Simulation summary

C40 niobium digermanide(0001) slab, slab thickness = 4.5 Å
functional: DFT-r2SCAN
workfunction: 4.30 eV

2H-TaS2 (P63/mmc), sheet, 2 layers
functional: optB88-vdW
workfunction: 6.20 eV
observed: TaS2 (P63/mmc): work function = 5.6 eV

IrAl3 (Pm-3m), (111) surface, 13.3 Å film
functional: DFT-r2SCAN
workfunction: 4.46 eV

MnP-type PtGe (Pnma), (010) surface, 7.4 Å film
functional: DFT-PBEsol
workfunction: 4.81 eV

BeGeAs2 (R3m), (11-20) surface, 5.8 Å film
functional: DFT-PBE
workfunction: 5.28 eV

ZnIn2(1 0 1) slab (I4/mcm), slab thickness = 6.3 Å
functional: DFT-PBE
workfunction: 4.05 eV

elemental rhodium, (111)-oriented film, thickness ≈ 9 Å, Pt substituted for the outermost Rh
functional: DFT-PBE
workfunction: 5.53 eV

IrCoAl2(1 1 0) slab (Fm-3m), slab thickness = 12.4 Å
functional: DFT-PBEsol
workfunction: 5.01 eV